Computed values

| Compound | Symmetry | Method | Computed bandgap energy [eV] | measured |
|---|---|---|---|---|
| NiGa2 | P4/mmm, tetragonal | r²SCAN | 0.00 | - |
| CsAs4O6I | P6/mmm | HSE06+D3 | 3.58 | - |
| Cs3BeF5 | I4/mcm, tetragonal | r²SCAN | 6.93 | - |
| CsCl-type CsH | Pm-3m, cubic | HSE | 3.62 | CsH (Fm-3m): band gap 4.4 eV (at zero pressure) |
| Gd3AlN | Pm-3m, cubic | r²SCAN | 0.00 | - |
| Y2AlSi2 | Immm, orthorhombic | r²SCAN | 0.00 | - |
| CsBaBi | P4/nmm | HSE | 1.16 | - |
| RbBiGaF7 | P-1, triclinic | r²SCAN | 5.59 | - |
| Pd9Tl2Pb | I4mm, tetragonal | r²SCAN | 0.00 | - |
| Pb3Mg4TiO12 | Pbca, orthorhombic | r2SCAN+rVV10 | 1.52 | - |
| rock-salt ThC | - | r2SCAN+rVV10 | 0.00 | band gap 0 eV (a metal, no gap) |
| MgGaCl3 | R-3 | HSE | 4.38 | - |
| β-LuBO3 | - | HSE | 6.95 | - |
| Ta3N4H | R-3m | HSE | 0.00 | - |
| PdBe2 | I4/mmm | r²SCAN | 0.00 | - |
| Li2Ca2O3 | Immm | DD-r2SCANH | 7.31 | - |
| GeS2 | P42/nmc | r2SCAN+rVV10 | 1.51 | GeS2 (phase not stated): band gap 3.4 eV |
| xenotime YPO4 | I41/amd | GW (G0W0@r2SCAN) | 9.26 | band gap 8.1 eV |
| BiBr3 | C2/m, monoclinic | HSE | 3.49 | - |
| CdIr2Se4 | Fd-3m, cubic | HSE | 1.63 | - |
| GaTeI | Pnnm, orthorhombic | HSE | 2.37 | - |
| NaYTe2 | R-3m, rhombohedral | HSE | 1.90 | - |
| Cd2SbCl7 | R-3m, rhombohedral | r2SCAN+rVV10 | 2.70 | - |
| Na3Pd8Pb5 | Pm-3m | r2SCAN+rVV10 | 0.00 | - |
| AgInS2 | Pna21 | HSE | 1.61 | band gap 1.98 eV (300 K, polarized electroreflectance) |
| Cs3ScV2O8 | P-3m1, trigonal | HSE | 4.70 | - |
| RbLiIn2O4 | R-3m, rhombohedral | r²SCAN | 2.92 | - |
| Ba3HfTi2O9 | P-3m1 | HSE | 3.70 | - |
| LiBaIr | P4/nmm | r2SCAN+rVV10 | 0.05 | - |
| Na2HfBr6 | R-3, rhombohedral | r2SCAN+rVV10 | 3.62 | - |
| Rb2PoI6 | Fm-3m | HSE | 2.12 | - |
| GaGe14VO32 | Cm, monoclinic | r2SCAN+rVV10 | 1.16 | - |